Simulation summary

| crystal | symmetry | case | theory | remark | result | lab value |
|---|---|---|---|---|---|---|
| Ba2Pd4PSb3 | P4mm | - | PBE | - | density of states within about 0.2 eV of the Fermi level 0.502 states/eV per atom | - |
| MgAgAs-type LuNiSb | - | (111) in-plane biaxial strain of +2.4% | MACE-MPA-0 (machine-learned potential) | - | volume 21.0 Å³ per atom | unstrained LuNiSb (F-43m): volume = 20.04 Å³/atom (diffraction) |
| half-Heusler HfNiSn | F-43m | - | optB88-vdW | - | lowest optical phonon at the zone centre (negative if imaginary) 162.3 cm⁻¹ | - |
| Hf5NbC6 | C2/m | - | PBEsol | - | density of states within about 0.4 eV of the Fermi level 0.191 states/eV per atom | - |
| HgSiNAs | P3m1 | - | PET-OMAD-S (machine-learned potential) | - | volume 18.4 Å³ per atom | - |
| cubic SrTiO3 | Pm-3m | - | PET-MAD-S 1.6+D3(BJ) (machine-learned potential) | - | volume 11.8 Å³ per atom | volume = 11.91 Å³/atom (diffraction) |
| O3-sodium cobalt oxide | - | - | PBEsol | doubtful | calculated smallest direct gap 0.922 eV | - |
| InGa4P5 | Imm2 | - | WC | - | mean electron mass 0.08 electron masses | - |
| Ta2NbC3 | P-6 | - | PBE | - | density of states within about 0.2 eV of the Fermi level 0.606 states/eV per atom | - |
| YSc2InN4 | P4/mmm | - | PBE | - | lowest optical phonon at the zone centre (negative if imaginary) 74.78 cm⁻¹ | - |
| TiTa2NbC4 | P2/m | - | PET-MAD-S 1.6 (machine-learned potential) | - | volume 10.9 Å³ per atom | - |
| LiZn | Pm-3m | - | PBE | - | energy of formation -0.16 eV per atom | - |